Computed values

r²SCAN+D4 run on ordered Mg₀.₇₅Hg₀.₂₅S (#215), under 4 GPa finished: volume = 21.8 Å³ per atom
GFN1-xTB (tight binding) run on ordered Sn₀.₃₇₅Ge₀.₆₂₅ (#115), (110) in-plane biaxial strain of +1.5% finished: volume = 27.5 Å³ per atom
r²SCAN run on ordered AlAs₀.₂Sb₀.₈ (#82), under 0.5 GPa finished: volume = 27.8 Å³ per atom
PBEsol+D3 run on fluorite cadmium fluoride (#225), -0.75% strain applied along the [111] axis finished: volume = 12.9 Å³ per atom [measured: unstrained CdF2 (Fm-3m): volume = 13.03 Å³/atom (diffraction)]
rVV10 run on Ca2PbBr6 (C2/m) finished: volume = 33.5 Å³ per atom
r²SCAN run on BaPdGeSi₂ (#107) finished: volume = 20.6 Å³ per atom
r²SCAN run on Ti₂TaAl₃ (#65) finished: volume = 16.2 Å³ per atom
r²SCAN run on Y₂CoPtB (#123), (110) in-plane biaxial strain of -1.5% finished: volume = 18.1 Å³ per atom
LDA run on Al₅Sb₃Se₃ (#25) finished: volume = 27.4 Å³ per atom
HSE06 run on In₂NAs (#160) finished: volume = 21.4 Å³ per atom
r²SCAN run on magnesium germanium nitride (MgGeN₂) (#156) finished: volume = 11.9 Å³ per atom
r²SCAN run on C54 titanium disilicide (#70) finished: volume = 14.0 Å³ per atom [measured: volume = 14.14 Å³/atom (diffraction)]
vdW-DF-C09 run on PtCu₂ (#164) finished: volume = 12.9 Å³ per atom
MACE-MPA-0 (machine-learned potential) run on SrHfCu₄Al₂ (#187) finished: volume = 18.0 Å³ per atom
HSE06 run on BeZn₄S₃Te₂ (#160), (101̄0) in-plane biaxial strain of +1% finished: volume = 22.5 Å³ per atom
r²SCAN+D3(BJ)-ATM run on CsInCl₃ (#148) finished: volume = 32.8 Å³ per atom